Computed values

## AlBiO3 (space group C2/m), +2% biaxial strain in the (001) plane
TASK results
strong optical absorption onset E_onset at 10 μm⁻¹: 4.521 eV
R at 589 nm: 12.85 %
real refractive index (589 nm): 2.117
Im(ñ) at 589 nm: 0.000
real refractive index (193 nm): 2.551
Im(ñ) at 193 nm: 1.181

## Sr3Mg4La (space group P4/mmm)
LDA results
N(E) within ~0.2 eV of E_F: 0.998 states/eV per atom

## tetragonal Ca4AsS2Cl (space group I4/mmm)
WC results
remark: without LO-TO splitting
ω_max(Γ): 233 1/cm

## urea (CH4N2O) (space group P-421m)
LDA results
directionally averaged hole effective mass (harmonic mean): 4.006 m₀

## trigonal Sn2PdAuNi8 (space group P3m1)
HSE06 results
N(E) within ~0.4 eV of E_F: 0.553 states/eV per atom

## tetragonal ScSb2O4Cl (space group P4/mmm), on the lattice of LuSb2O4Cl
HSE12 results
calculated band gap: 2.10 eV

## monoclinic Pb3S2Se (space group C2/c)
LDA results
heat of formation: -0.66 eV/atom

## MnFe8Pt2Pd (space group Amm2)
r2SCAN+rVV10 results
remark: not the ground state
magnetic moment per atom: 2.41 μB per atom

## MoP (space group P-6m2), -2% biaxial strain in the (11-20) plane
HSE06 results
average volume per atom: 13.7 Å³/atom
measured: unstrained MoP (P-6m2): volume 14.35 Å³/atom (diffraction)

## monoclinic CuNa2F4 (space group P21/c), -1.2% biaxial strain in the (010) plane
r2SCAN results
magnetic moment per atom: 0.14 μB per atom

## tetragonal HfBa2O4 (space group I4/mmm), at 15 GPa
MACE-MPA-0+D3(BJ) (machine-learned potential) results
C44: 34.99 GPa
Poisson's ratio (Hill): 0.338
polycrystalline P-wave velocity: 5.811 km s⁻¹
polycrystalline transverse sound velocity: 2.874 km s⁻¹
Debye temperature Θ_D from the average sound velocity: 387.4 K

## SnPbSeTe (space group P4/nmm), -1.5% biaxial strain in the (001) plane
rev-vdW-DF2 results
out-of-plane strain ε_⊥ for the (001) orientation: 0.114 %